Calculated properties

PBEsol run on β-K2SO4-type Ba2SiO4, +0.75% biaxial strain parallel to (010) finished: lattice parameter along the a axis = 7.513 angstrom, lattice constant b = 5.720 angstrom, cell length c = 10.27 angstrom, ρ = 5.518 g/cm^3, mean nearest-neighbour distance = 1.930 angstrom, shortest Ba–neighbor distance in the first coordination shell = 2.615 angstrom [measured: Ba2SiO4 (Pnma): a = 7.513, b = 5.772, c = 10.225 Å (diffraction, on the paper's own axes); unstrained Ba2SiO4 (Pnma): density = 5.48 g/cm³ (Eu2+-activated phosphor)]
PBEsol run on InPd2Ni2Au2Ge [#156], at p = 3 GPa finished: lattice parameter along the a axis = 2.876 angstrom, cell length c = 33.42 angstrom, ρ = 12.64 g/cm^3, mean nearest-neighbour distance = 2.570 angstrom, shortest Pd–neighbor distance in the first coordination shell = 2.572 angstrom, longest Pd bond length in the first coordination shell = 2.876 angstrom
PBE run on ZrHfSe4 [#7], +2% biaxial strain parallel to (010) finished: lattice parameter along the a axis = 6.546 angstrom, lattice constant b = 6.637 angstrom, cell length c = 6.613 angstrom, ρ = 6.769 g/cm^3, mean nearest-neighbour distance = 2.659 angstrom, shortest Zr–neighbor distance in the first coordination shell = 2.601 angstrom
r2SCAN run on SnCd2Li4GeS8 [#6], at p = 0.5 GPa finished: lattice parameter along the a axis = 6.443 angstrom, lattice constant b = 7.865 angstrom, cell length c = 6.886 angstrom, ρ = 3.333 g/cm^3, mean nearest-neighbour distance = 2.357 angstrom, shortest Ge–neighbor distance in the first coordination shell = 2.217 angstrom